DFT results

compound & symmetry & functional & result & measured \\
\hline
lithium azide (LiN3) & C2/m & DFT (PBE) & E$_{form}$ -0.10 eV per atom & formation enthalpy 10.8 kJ/mol (298 K) \\
rhombohedral NaBiAl$_2$O$_6$ & R3 & r2SCAN meta-GGA & r2SCAN-calculated ε$_{inf}$ 4.25 & - \\
tetragonal YOI & P4/nmm & r2SCAN meta-GGA & crystallographic density D$_x$ 5.20 g/cc; decomposition energy (negative if stable) -105 meV atom⁻¹; atomization energy per atom 5.74 eV per atom & - \\
C6Cl2F4 & C2/m & r²SCAN+rVV10 & crystallographic density D$_x$ 2.21 g/cc; decomposition energy (negative if stable) 240 meV atom⁻¹; atomization energy per atom 5.04 eV per atom & - \\
cubic Rb$_2$LiFeF$_6$ & Fm$\bar{3}$m & r2SCAN meta-GGA & crystallographic density D$_x$ 4.20 g/cc; decomposition energy (negative if stable) -6 meV atom⁻¹; atomization energy per atom 4.26 eV per atom & - \\
tetragonal Pt$_2$NiGe & I4/mcm & r2SCAN meta-GGA & volume per atom 13.9 A^3/atom & - \\
CsH2AsO4 & P21 & r2SCAN meta-GGA & net magnetization 0.00 μB per atom & - \\
beta-TaON & P2$_1$/c & r2SCAN meta-GGA & crystallographic density D$_x$ 10.95 g/cc; decomposition energy (negative if stable) -53 meV atom⁻¹; atomization energy per atom 7.37 eV per atom & - \\
monoclinic CsCr$_2$F$_6$ & C2/m & r²SCAN+U & computed band gap 0.21 eV & - \\
monoclinic CsSbAsF$_7$ & P2$_1$ & r²SCAN+D3 & volume per atom 18.9 A^3/atom & - \\
orthorhombic BaSc$_2$F$_8$ & Cmmm & HSE06 hybrid DFT & computed band gap 8.55 eV & - \\
tetragonal CrFeRhGe & I$\bar{4}$m2 & r2SCAN meta-GGA & net magnetization 0.00 μB per atom & CrFeRhGe (alloy, Fm-3m): saturation moment per atom 0.725 μB (3 K, saturation magnetisation from M-H curve) \\
rhombohedral YScS$_2$ & R$\bar{3}$m & r2SCAN meta-GGA & E$_{form}$ -2.17 eV per atom & - \\
tetragonal KCuCoSe$_2$ & I$\bar{4}$m2 & r2SCAN meta-GGA & bulk modulus B$_0$ 36 GPa & - \\
Sn(SCN)2 & P-1 & r²SCAN+rVV10 & E$_{form}$ 0.12 eV per atom & - \\
CaAl2As2 & R-3m & r²SCAN+rVV10 & volume per atom 23.1 A^3/atom & - \\
hexagonal La$_5$Pb$_3$ & P6$_3$/mcm & r2SCAN meta-GGA & net magnetization 0.37 μB per atom & - \\
orthorhombic SrCaO$_2$ & Pmmn & r²SCAN+rVV10 & E$_{form}$ -3.13 eV per atom & - \\
Fr4SnPo2Se & Cm & HSE06 hybrid DFT & computed minimum direct energy gap 2.25 eV & - \\
rhombohedral CsFe(CO$_3$)$_2$ & R$\bar{3}$ & r2SCAN meta-GGA & maximum magnetic moment on an individual atom 3.96 μ_B; μ_0M_s 0.00 T; energy gain of the FM state over the most stable alternative spin configuration -31.1 meV per magnetic atom & - \\
rhombohedral KFeO$_2$ & R32 & r²SCAN+U & E$_{form}$ -1.77 eV per atom & KFeO2 (Pbca): formation enthalpy -691 kJ/mol (298 K, thermochemical tables) \\
cubic LiErNiSi & F$\bar{4}$3m & a learned potential, which relaxed it where DFT didn't & MLIP equilibrium volume V$_0$ 14.66 A^3/atom; formation energy ΔE$_f$ predicted by a machine-learned interatomic potential (MLIP) for its own relaxed structure -0.553 eV per atom; energy above hull after MLIP-only relaxation 87 meV atom⁻¹ & - \\
orthorhombic RbAuSe & Cmcm & r2SCAN meta-GGA & crystallographic density D$_x$ 6.07 g/cc; decomposition energy (negative if stable) -53 meV atom⁻¹; atomization energy per atom 3.09 eV per atom & - \\
Mg2PtO4 & Pbam & r2SCAN meta-GGA & computed band gap 2.25 eV & - \\
monoclinic AgSi$_2$AsS$_6$ & C2/c & r2SCAN meta-GGA & volume per atom 20.9 A^3/atom & - \\
monoclinic V$_3$O$_5$(OH) & Cm & HSE06 hybrid DFT & computed band gap 1.54 eV & - \\
orthorhombic VO$_2$(OH) & P2$_1$2$_1$2$_1$ & r²SCAN+rVV10 & volume per atom 10.7 A^3/atom & - \\
rhombohedral Ba$_2$PbBiO$_6$ & R$\bar{3}$ & r2SCAN meta-GGA & volume per atom 16.2 A^3/atom & - \\
monoclinic KIr(PO$_4$)$_2$ & C2/m & r2SCAN meta-GGA & E$_{form}$ -1.89 eV per atom & - \\
NbMnZn & P-62m & r2SCAN meta-GGA & crystallographic density D$_x$ 7.65 g/cc; atomization energy per atom 3.71 eV per atom; N(E$_F$) 0.504 per eV per atom & - \\
hexagonal FeSc$_4$Al$_3$O$_{12}$ & P$\bar{6}$m2 & r²SCAN+U & μ₀M (noncollinearity allowed) 0.00 T; net magnetization per magnetic atom after relaxation of the spin directions 0.00 μ_B & - \\
trigonal KLaAl$_2$Si$_2$ & P$\bar{3}$m1 & r2SCAN meta-GGA & shear modulus G 35 GPa; Young's modulus (Y) 84 GPa & - \\